Simulation summary

BiSb5As6 (Cm) was studied in SevenNet-l3i5 (machine-learned potential), where its formation energy equals 0.04 eV atom⁻¹.

cementite (Fe3C) was studied in DFT (PBE), where its lattice constant a equals 5.020 angstrom, its cell parameter along the b axis equals 6.730 angstrom, its lattice constant c equals 4.476 angstrom, its ρ equals 7.887 g/cc, its average nearest-neighbor distance equals 1.972 angstrom and its minimum distance between any two atoms equals 1.956 angstrom. Experiment gives Fe3C (Pnma) a = 5.092, b = 6.751, c = 4.514 Å (polycrystal, X-ray diffraction, on the paper's own axes) and a density of 7.694 g/cm³ (cementite).

Within PBEsol+D3(BJ), a K4SeTe(11-20) slab (R-3m) (t_film = 11.1 Å) is found to have an ionisation energy of 3.77 eV.

an InI(0 1 0) slab (Cmcm) (t_film = 12.4 Å) was studied in DFT (r2SCAN), where its surface energy per unit area equals 0.09 J/m^2.

Within DFT (r2SCAN), AlB2-type TaB2 (P6/mmm) is found to have a DOS within ~0.4 eV of EF of 0.301 states/eV per atom.

Within DFT (r2SCAN), a wurtzite SiGe(11-20) slab (H-terminated 5.9 Å slab) is found to have a calculated lowest direct bandgap of 2.834 eV.

Within DFT (LDA), B1 MgSe is found to have a calculated bandgap of 1.65 eV. In experiments on MgSe (zincblende, F-43m), the band gap is 4.0 eV.

YNiRh4 (Cmmm) was studied in DFT (PBEsol), where its DOS within ~0.4 eV of EF equals 1.244 states/eV per atom.